- hexagonal CdSSeZn [P6$_{3}$mc]: HSE06 theoretical band gap 2.25 eV [measured: Cd0.5Zn0.5S0.5Se0.5 (wurtzite, P63mc): band gap 2.43 eV (film, 300 K, optical transmission)]
- monoclinic AgF$_{7}$Na$_{2}$Ti [Cm]: HSE06 (remark: doubtful: it includes the strain energy of another functional's geometry) energy of mixing from Ag3TiF7 and Na3TiF7 in the R3m structure -1.550 meV/atom
- AlB2-type ZrB2 [P6/mmm]: r2SCAN lowest optical phonon at the zone centre (negative if imaginary) 453.8 cm⁻¹, resistivity from phonons at 300 K (in the basal plane) 4.864 μΩ cm, resistivity from phonons at 300 K (along c) 5.920 μΩ cm, electron-phonon coupling constant λ 0.126, electrons' mean free path at 300 K 46.85 nm [measured: resistivity 9.2 μΩ cm (AlB2 type, 293 K), resistivity 9 μΩ cm]
- trigonal Al$_{5}$As$_{3}$Bi$_{3}$In [P3m1]: HSE06 volume 28.1 Å³ per atom
- AlPS4 [I-4], +1.5% biaxial strain in the (001) plane: PET-OMat-S (machine-learned potential) mean lattice thermal conductivity at 300 K 7.891 W/(m K), lattice thermal conductivity across the c axis at 300 K 7.890 W/(m K), lattice thermal conductivity along the c axis at 300 K 7.893 W/(m K), mean lattice thermal conductivity at 300 K with a single isotope of each element 7.948 W/(m K)
- LiYPtSi [F-43m]: HSE06 energy of formation -0.94 eV per atom
- tetragonal AlPbRe [P4/nmm]: PBEsol (remark: without LO-TO splitting) top optical phonon 358 cm⁻¹
- Ti4O2PSe [P-6m2]: r2SCAN volume 12.8 Å³ per atom
- tetragonal AlCuMo$_{2}$ [P4/mmm]: HSE06 theoretical band gap 0.00 eV
- ZrRhPtAu [Pmmm]: PBEsol bulk modulus 224 GPa
- rhombohedral ordered In$_{0.2}$Ga$_{0.8}$P [R3m]: rev-vdW-DF2 (remark: doubtful: it includes the strain energy of another functional's geometry) energy of formation -0.34 eV per atom
- trigonal Ba$_{3}$NbS$_{9}$SrTa [P3m1]: r2SCAN volume 27.4 Å³ per atom